{"compound": "rhombohedral Ga1 Ge1 O1 Sc1", "space_group": "R-3m", "method": "DFT (PBEsol)", "heat of formation [eV atom⁻¹]": -1.30}
{"compound": "hexagonal Ni1 Pt1", "space_group": "P-6m2", "method": "LDA (VWN)", "DOS within ~0.2 eV of E_F [states/eV per atom]": 1.737, "mean Fermi speed [10⁵ m/s]": 2.422, "spin polarization ratio near the Fermi energy [%]": -73.03, "maximum spin magnetic moment on a single atom [μB]": 0.799, "observed": "Ni0.5Pt0.5 (alloy, Fm-3m): ordered moment 0.28 μB (for Ni, magnetic diffuse neutron scattering)"}
{"compound": "trigonal Ni1 O6 P2", "space_group": "P-31m", "method": "SevenNet-0 (machine-learned potential)", "remark": "not the ground state", "single-crystal elastic constant C44 [GPa]": 51.88, "Poisson's ratio ν_H in the Hill approximation": 0.291, "polycrystalline P-wave velocity [km/s]": 8.032, "polycrystalline transverse sound velocity [km/s]": 4.357, "Debye temperature derived from elastic moduli [K]": 698.0}
{"compound": "monoclinic O4 Ti1 V1", "space_group": "Cm", "system": "under biaxial strain of +2.4% in the (010) plane", "method": "MACE-MPA-0 (machine-learned potential)", "atomic volume [Å³/atom]": 12.5}
{"compound": "AlB3N2Sb2", "space_group": "R3m", "method": "revTPSS", "DOS within ~0.2 eV of E_F [states/eV per atom]": 0.111}
{"compound": "CoNiO3", "space_group": "R-3", "method": "DFT (PBEsol)", "net magnetic moment μ [μB per atom]": 0.20}
{"compound": "rhombohedral Na1 Sb1 Te2", "space_group": "R-3m", "system": "+2.4% axial strain in the [0001] direction", "method": "HSE06@PBE", "computed lowest direct bandgap [eV]": 1.554, "observed": "unstrained Na1 Sb1 Te2 (alloy, Fm-3m): band gap 0.47 eV"}
{"compound": "TaNb2VC2", "space_group": "Cm", "method": "r2SCAN meta-GGA", "computed E_g [eV]": 0.00}
{"compound": "cubic Al1 Se4 Ta4 Te4", "space_group": "F-43m", "method": "r2SCAN meta-GGA", "remark": "doubtful", "DOS within ~0.4 eV of E_F [states/eV per atom]": 0.404}
{"compound": "Hf1 Te2", "system": "2D sheet, biaxial in-plane strain ε = +2%", "method": "PET-OMat-S (machine-learned potential)", "remark": "without LO-TO splitting", "highest-frequency Γ mode without LO–TO splitting [cm^-1]": 163}
{"compound": "Hf2Fe4SnC", "space_group": "P4/mmm", "method": "DFT (PBEsol)", "atomic volume [Å³/atom]": 12.7}
{"compound": "HfSi3C4", "space_group": "P3m1", "method": "PET-OMAD-S (machine-learned potential)", "remark": "without LO-TO splitting", "highest-frequency Γ mode without LO–TO splitting [cm^-1]": 892}